Calculated properties

| Compound | Space group | System | Functional | Remark | Result | experiment |
|---|---|---|---|---|---|---|
| trigonal TaCr3CN3 | P3m1 | uniaxial strain ε = +0.8% along [0001] | DFT (PBEsol) | - | lowest zone-centre optic mode frequency (negative when imaginary) 146.4 cm-1 | - |
| trigonal AlIn2NP2 | P3m1 | at 4.5 GPa | DFT (PBEsol) | - | atomic volume 19.1 Å³ per atom | - |
| monoclinic Al2In2S3Se | Pm | - | HSE06@PBE | - | calculated energy band gap 2.09 eV | - |
| monoclinic HgPb3Se4 | Pm | - | r2SCAN+D3(BJ) | doubtful: the gap is so narrow that the bands may be crossed or inverted | calculated energy band gap 0.13 eV | - |
| 6H-CdI2 | P-3m1 | -3% biaxial strain in the (0001) plane | PBE+D3(BJ) | without LO-TO splitting | top zone-centre optical mode 158 cm-1 | - |
| LuRu3B2 | P6/mmm | -1.5% biaxial strain in the (0001) plane | r2SCAN meta-GGA | - | atomic volume 12.6 Å³ per atom | unstrained LuRu3B2 (P6/mmm): volume 12.88 Å³/atom (diffraction) |
| orthorhombic VTlSrO4 | P212121 | - | PBE+U | - | unit cell dimension a 5.976 Å; cell length b 7.666 Å; lattice parameter c 10.17 Å | a = 5.846, b = 7.572, c = 10.012 Å (diffraction, on the paper's own axes) |
| YSc2In2N5 | Imm2 | - | SevenNet-l3i5 (machine-learned potential) | - | atomic volume 12.9 Å³ per atom | - |